Compound  Symmetry  Theory  Remark  Result  experimental value
C<sub>5</sub>Br<sub>8</sub>F<sub>4</sub>N<sub>2</sub>O  C2/c, monoclinic  TM  -  orientationally averaged effective hole mass (harmonic average) 2.853 mₑ  -
MnFe  Pmma, orthorhombic  r2SCAN meta-GGA  doubtful  average volume per atom 10.1 Å3/atom  -
Co<sub>3</sub>FeHf<sub>2</sub>  P6<sub>3</sub>/mmc, hexagonal  DFT-LDA  -  net magnetic moment μ 0.09 μB/atom  -
HfLi<sub>2</sub>F<sub>6</sub>  P312, trigonal  DFT (PBEsol)  -  average volume per atom 11.5 Å3/atom  HfLi2F6 (P-31m): volume 11.06 Å³/atom (293 K, diffraction)